DFT results

With PBEsol, we obtain for rhombohedral CsLaTl₂I₆ (R3, #146) an atomic volume of 49.2 Å^3/atom.
Calculations on InSb3P2As2 (Cm) with PBEsol yield an atomic volume of 26.3 Å^3/atom.
With rVV10, we obtain for MgTe (R-3m) a computed min. direct gap of 1.769 eV. As measured, MgTe (F-43m) has a band gap of 3.5 eV (quoted in the Experimental column of Table 1).
With PBEsol, we obtain for NaRb2TlF6 (R-3) (-2.25% biaxial strain in the (0001) plane) a computed min. direct gap of 3.770 eV.
Calculations on orthorhombic MgSn₃O₄ (Amm2, #38) with LDA yield an electron effective mass of 0.31 m₀.
Calculations on orthorhombic SO₂ (P2₁2₁2₁, #19) (at a pressure of 8 GPa) with PET-OMat-S+D3(BJ) (machine-learned potential) yield an atomic volume of 12.7 Å^3/atom. In the lab, SO2 (Aea2) at ambient pressure shows a volume of 18.45 Å³/atom (143 K, diffraction).
With PBEsol, we obtain for Ba2AgAs (R-3m) a ΔHf of -0.64 eV per atom.
Calculations on orthorhombic Sr₄AlGa₃O₁₀ (Fmm2, #42) with r2SCAN+rVV10 (remark: doubtful) yield a hole effective mass (harmonic mean over directions) of 1.454 m₀.
With r2SCAN, we obtain for tetragonal MnFe₃Ag₂Al₆ (I4mm, #107) (remark: doubtful) a bulk modulus of 117 GPa.
Calculations on rutile-type RuO₂ (biaxial ε∥ = +3%, (110) plane) with PBEsol yield an atomic volume of 10.8 Å^3/atom. When unstrained RuO2 (P42/mnm) is measured, the volume is 10.46 Å³/atom (diffraction).
Calculations on monoclinic MgHg₃S₂Te₂ (Pm, #6) (biaxial ε∥ = +0.8%, (001) plane) with r2SCAN (remark: doubtful: the gap is so narrow that the bands may be crossed or inverted) yield a computed min. direct gap of 0.062 eV.
With HSE06, we obtain for CsSnH (P21/m) a computed min. direct gap of 1.138 eV.
Calculations on monoclinic TaVPd₁₀ (C2/m, #12) (lattice fixed to that of HfTaPd₁₀) with LDA yield an electronic density of states near the Fermi level (within about 0.4 eV) of 0.807 states/eV per atom, a spin polarisation of the electronic states near the Fermi level of 23.74 % and a maximum spin magnetic moment on a single atom of 1.223 μ_B.
Calculations on MgLaCuP2 (P3m1) with HSEsol yield a computed Eg of 0.99 eV.
With HSE06, we obtain for rhombohedral BaPdZn₂ (R3̄m, #166) (biaxial ε∥ = +2.4%, (0001) plane) a lowest optical-branch frequency at the BZ center (negative for an imaginary mode) of 46.69 1/cm.
Calculations on tetragonal ScPtCo₂ (P4/mmm, #123) (at a pressure of 10 GPa) with PBEsol (remark: doubtful: it relaxed to a cell whose proportions differ from the given one's by over 8%; without LO-TO splitting) yield a highest-frequency Γ mode without LO–TO splitting of 310 1/cm.
Calculations on orthorhombic TiAgInSn (Pmmm, #47) (lattice fixed to that of ZrAgInSn) with PBEsol+DMFT yield a long-time d-shell moment in the paramagnet (maximum over sites) of 0.318 μ_B, a maximum short-time (τ = 0) d-shell moment of 1.739 μ_B and a quasiparticle mass renormalisation of 1.255.
With r2SCAN, we obtain for half-Heusler TaIrSn an atomic volume of 19.8 Å^3/atom.
With PBEsol, we obtain for YAlO3 (Pnma) (-0.8% biaxial strain in the (001) plane) a static dielectric constant κ of 16.9. In experiments on unstrained YAlO3 (Pnma), the static permittivity is 16 (298 K).
Calculations on tetragonal Rb₂RuO₂Cl₄ (I4/mmm, #139) with r2SCAN+D3(BJ) yield an atomic volume of 24.9 Å^3/atom.
With PBEsol, we obtain for orthorhombic Ag₂AsS₃ (Imm2, #44) (biaxial ε∥ = -3%, (100) plane) a lowest optical-branch frequency at the BZ center (negative for an imaginary mode) of 37.89 1/cm.
With HSE06, we obtain for anatase TiO2 (I41/amd) a computed Eg of 3.70 eV. Experimentally, it has a band gap of 3.3 eV (anatase, powder, UV-vis diffuse reflectance).
With PET-OMat-S (machine-learned potential), we obtain for hexagonal LiO (P63/mmc) (+1.6% biaxial strain in the (0001) plane) a strain energy of 2.837 meV atom⁻¹ and a mean in-plane stress (negative in compression) of 3.321 GPa.
Calculations on Ca2SnI6 (C2/m) with r2SCAN+rVV10 yield a ΔHf of -1.68 eV per atom.
Calculations on TiWC (Cm) with PBEsol yield an intrinsic resistivity at 300 K of 53.1 μΩ·cm.
Calculations on rhombohedral Ni₃AgAu₂In₆ (R3̄, #148) with r2SCAN yield a lowest optical-branch frequency at the BZ center (negative for an imaginary mode) of 59.58 1/cm.
Calculations on orthorhombic SrCO₃ (Ama2, #40) with LDA yield a computed Eg of 4.20 eV.
With PBEsol, we obtain for Cs2CdHgSb2 (P-6m2) a ΔHf of -0.39 eV per atom.
With r2SCAN, we obtain for rhombohedral BaSiO₃ (R3̄m, #166) (-4.5% uniaxial strain parallel to [11̄00]) a unit cell dimension a of 5.391 angstrom, a c of 20.04 angstrom, a density ρ of 6.133 g/cm³, a ⟨dNN⟩ of 1.980 angstrom, a minimum first-shell coordination distance d_min of Si of 1.781 angstrom and a maximum distance from Si to its first-shell neighbors of 1.877 angstrom. When unstrained BaSiO3 (monoclinic) is measured, the density is 4.4 g/cm³.
With LDA, we obtain for LaPtNiSn (R3m) an electronic density of states near the Fermi level (within about 0.2 eV) of 0.605 states/eV per atom and an average Fermi velocity of 4.527 10⁵ m/s.
Calculations on rhombohedral CuCdZn₅Se₇ (R3m, #160) with PET-OMat-S (machine-learned potential) yield a ΔHf of -0.59 eV per atom.
Calculations on monoclinic PoTe₃Se₈ (P2/m, #10) with vdW-DF2 yield a bulk modulus of 24 GPa.